Zn3S2Te (P3m1, No. 156), -1.5% biaxial strain parallel to (0001) by GLLB-SC => calculated minimum direct energy gap 0.775 eV
Ga2Te5 (I4/m), +1.5% uniaxial strain along [100] by r2SCAN => calculated minimum direct energy gap 1.396 eV; vs experiment: Ga2Te5 (I4/m): smallest direct gap 1.36 eV (film, optical absorption corrected for scattering)
KGaSnS4 (I-4, No. 82) by PBEsol => calculated minimum direct energy gap 2.443 eV; vs experiment: KGaSnS4 (cubic, Pa-3): band gap 2.1 eV
dehydroxylated pyrophyllite (Al2Si4O11) (P-1, No. 2) by LDA+U => calculated minimum direct energy gap 4.026 eV
Mg2In2O5 (R3m, No. 160) by PBEsol => calculated minimum direct energy gap 1.645 eV
FrLi3S2 (P-3m1, No. 164), (10-10) plane strained biaxially by +2%, remaining dimensions unchanged by HSE06 => calculated minimum direct energy gap 3.640 eV
K2BeO2 (I4/mmm, No. 139) by HSEsol => calculated minimum direct energy gap 4.213 eV
BaYSe2F (P4/mmm, No. 123), -2% biaxial strain parallel to (001) by HSE06 => calculated minimum direct energy gap 2.738 eV
W4SeTe7 (Cm, No. 8), uniaxially strained by +0.8% along [001] by LDA => calculated minimum direct energy gap 0.848 eV
NaAgIn2S4 (I-4), on the lattice of NaAgGa2S4 by LDA => calculated minimum direct energy gap 1.262 eV
ZnMoN2 (P6_3/mmc, No. 194), -0.75% biaxial strain parallel to (10-10) by AM05 => calculated minimum direct energy gap 1.588 eV
Na3Ag3Sb2 (R-3m) by HSE06 => calculated minimum direct energy gap 1.047 eV
La2InGaO6 (R-3, No. 148) by LAK => calculated minimum direct energy gap 4.533 eV
SnZnS2 (R3m, No. 160) by HSE06 => calculated minimum direct energy gap 1.738 eV, hole effective mass (harmonic mean over directions) 0.505 m_e
ZnPbF6 (R-3, No. 148) by HSE06 => calculated minimum direct energy gap 4.090 eV
Sr3Bi2Se6 (R-3m, No. 166), under uniaxial strain of -1.5% in the [1-100] direction, other dimensions fixed by r²SCAN+D3(BJ)-ATM => calculated minimum direct energy gap 1.022 eV